First-principles data

trigonal LaLuO₃ in P3m1 (under biaxial strain of +0.75% in the (0001) plane) was studied in DFT-PBEsol, where its lowest optical phonon at the zone centre (negative if imaginary) equals 99.70 cm⁻¹ and its mean electronic relative permittivity equals 4.605.
Within DFT-PBEsol, orthorhombic ordered Sn₀.₅Si₀.₅O₂ in Cmmm (under biaxial strain of -1% in the (001) plane) is found to have a lowest optical phonon at the zone centre (negative if imaginary) of 128.2 cm⁻¹, a mean electronic relative permittivity of 4.039 and a long-wavelength refractive index (mean over directions) of 2.010.
trigonal Sr₃Hf₂SnO₉ in P3̄m1 was studied in MACE-MPA-0 (machine-learned potential), where its lowest optical phonon at the zone centre (negative if imaginary) equals -107.0 cm⁻¹.
Experimentally, unstrained LiF (Fm-3m) has an electronic permittivity of 1.96 and a refractive index of 1.3915 (at 589 nm). rocksalt LiF (+0.8% [001] uniaxial strain) was studied in DFT (LDA), where its lowest optical phonon at the zone centre (negative if imaginary) equals 325.3 cm⁻¹, its mean electronic relative permittivity equals 2.117, its long-wavelength refractive index (mean over directions) equals 1.455 and its birefringence (extraordinary less ordinary index) equals 0.002.
monoclinic Ge₂Bi₂Te₅ in Cm was studied in MACE-MPA-0 (machine-learned potential), where its lowest optical phonon at the zone centre (negative if imaginary) equals -84.75 cm⁻¹.
monoclinic Li₆Hf₂S₇ in C2/c was studied in SevenNet-0 (machine-learned potential), where its lowest optical phonon at the zone centre (negative if imaginary) equals 47.18 cm⁻¹.
Within PET-OMat-S (machine-learned potential), tetragonal AgIn₂S₄ in I4/mmm is found to have a lowest optical phonon at the zone centre (negative if imaginary) of -89.95 cm⁻¹.
Within SevenNet-0 (machine-learned potential), rhombohedral ZnInAlO₄ in R3m is found to have a lowest optical phonon at the zone centre (negative if imaginary) of 88.42 cm⁻¹.